Calculated properties

At the r²SCAN level, orthorhombic Zr$_{6}$AuC$_{4}$ (Cmcm) shows an absorption cross section per unit volume of a small sphere in water from 400 to 700 nm of 15 μm²/μm³ and an absorption cross section per unit volume of a small sphere in water from 700 to 1350 nm of 7.4 μm²/μm³. At the r²SCAN level, hexagonal ScHf$_{2}$Al$_{6}$ (P6/mmm) shows a Sc 3d orbital occupancy per atom of 2.1, a mean energy of the filled scandium 3d states measured from the Fermi level of -2.03 eV, a Hf 5d orbital occupancy per atom of 3.3, a mean energy of the filled hafnium 5d states measured from the Fermi level of -2.62 eV, an Al 3p orbital occupancy per atom of 2.3 and a mean energy of the filled aluminum 3p states measured from the Fermi level of -3.80 eV. According to r²SCAN, monoclinic Ni$_{8}$Ge$_{2}$As (C2/m) has an absorption cross section per unit volume of a small sphere in water from 400 to 700 nm of 21 μm²/μm³ and an absorption cross section per unit volume of a small sphere in water from 700 to 1350 nm of 5.4 μm²/μm³. At the r2SCAN+rVV10 level, p-dichlorobenzene (C$_{6}$H$_{4}$Cl$_{2}$) (P2$_{1}$/c) shows an electric field gradient V$_{zz}$ at Cl of 34.7 ×10²¹ V/m², a η of the EFG at Cl of 0.09, a magnitude of e²qQ/h at the Cl site of 68.5 MHz and a max. NQR freq. (Cl) of 34.3 MHz. At the r2SCAN+rVV10 level, C12H16N2NiO8 (P-1) shows an average volume per atom of 8.4 Å^3/atom. Experimentally, C12H16N2NiO8 (P-1) has a volume of 8.76 Å³/atom (123 K, diffraction). According to r2SCAN+U, rhombohedral Ag$_{3}$CrF$_{6}$ (R$\bar{3}$c) has an in-plane electron effective mass m*$_{ab}$ of 0.54 m_0 and a conduction-band effective mass along c of 0.57 m_0. At the r2SCAN+rVV10 level, the 99Ru Mössbauer spectrum of BaRuSnP (P4/nmm) shows an isomer shift at Ru nuclei with respect to a metallic Ru absorber of -0.39 mm/s, a Ru quadrupole interaction eQV_zz of 0.31 mm/s, an electric field gradient V$_{zz}$ at Ru of 3.97 ×10²¹ V/m² and a η of the EFG at Ru of 0.00. According to r2SCAN+rVV10 shifted to the HSE06 gap, C19H17ClO (P21) has a zero-frequency electronic refractive index of 1.82, an electronic part of the relative permittivity (ε$_{el}$) of 3.30, a refractive index n (λ = 589 nm) of 1.88, a birefringence Δn at long wavelengths of 0.104, a birefringence at 589 nm of 0.129 and an Abbe value of 17. According to r2SCAN+rVV10, tetragonal InPO$_{3}$ (P$\bar{4}$2$_{1}$c) has an electron density-of-states effective mass of 1.6 m_0, a N$_{C}$ (300 K) of 5.2e+19 per cm³, an E$_{CB2}$ − E$_{CB1}$ of 0.18 eV, an effective mass of holes of 1.2 m_0, a density of states effective mass of holes of 1.4 m_0 and an effective density of states in the valence band at 300 K of 4e+19 per cm³. At the r2SCAN + spin-orbit coupling level, tetragonal LaCr$_{2}$Si$_{2}$C (P4/mmm) shows a magnetocrystalline anisotropy K of 1.29 MJ/m³ and a magnetocrystalline energy of 0.36 meV per magnetic atom. At the r2SCAN+rVV10 level, RaSr2Se3 (P-3m1) shows an in-plane electron effective mass m*$_{ab}$ of 0.41 m_0 and a conduction-band effective mass along c of 0.42 m_0. At the r²SCAN level, tetragonal SrPd$_{2}$SnSb (P4/nmm) shows a ρλ product along the least favorable axis of 16.9 ×10⁻¹⁶ Ω m².